First-principles data

Measurements on SrMnO3 (Pm-3m) find an ordered moment of 2.6 μB (for Mn, 77 K, neutron diffraction). cubic strontium manganese trioxide was studied in r²SCAN, where its largest atomic moment equals 2.39 μB, its magnetisation equals 0.00 T and its lead of parallel spins over the best other order equals -107 meV per magnetic atom. LuBiO4 in P4/nbm, no. 125 was studied in HSE06+D3, where its calculated least direct gap equals 2.45 eV, its calculated band gap with spin-orbit coupling equals 2.43 eV, its density equals 10.10 g/cm³ and its energy above competing phases equals -10 meV/atom. Within r²SCAN, ordered CaSn0.5Ge0.5S2 in Cm, no. 8 is found to have a density of 3.52 g/cm³ and a cohesive energy of 4.27 eV/atom. Within r²SCAN, ordered Hg0.5Zn0.5SiAs2 in I-4, no. 82 is found to have an electronic permittivity by r2SCAN of 12.98. Mg6IrV11O36 in Cm, no. 8 was studied in HSE, where its calculated band gap equals 2.17 eV. Within r²SCAN, the (10-10) face of Sr3Ca2As3 in P6_3/mcm, no. 193 is found to have a surface energy of 0.69 J/m². Within r2SCAN+D4, TiNbSe4 in P2/m, no. 10 is found to have an exfoliation energy of 18.5 meV/Å² and an exfoliation energy without the dispersion term of 6.2 meV/Å². Tl3InO6 in R-3 was studied in HSE, where its calculated band gap equals 0.86 eV. Within r2SCAN+rVV10, Ac5Ge3 in P6_3/mcm, no. 193 is found to have a calculated band gap of 0.00 eV. The (001) face of LiSi8As3 in P2_1/m, no. 11 was studied in RPBE, where its adsorption energy of H by RPBE equals 0.49 eV. Within HSE, Y4N3F3 in I2_13, no. 199 is found to have a calculated band gap of 3.22 eV. The (102) face of ordered TaCoGe0.5Si0.5 in I-42d, no. 122 (no spin) was studied in r²SCAN, where its ionization potential equals 4.46 eV. Pb6Y2HfSn2Te13 in P-1, no. 2 was studied in a fit to the RPA's screening (on r2SCAN's bands), where its inverse range of the screening equals 1.14 Å⁻¹. Ga3RhO6 in P2_1/c, no. 14 was studied in r²SCAN, where its net moment equals 0.00 μB per atom. Within r²SCAN, ErMo15C8 in Cm is found to have a bulk modulus of 271 GPa. Within r²SCAN, RaSnO3 in Pm-3m is found to have an energy of formation of -2.37 eV per atom.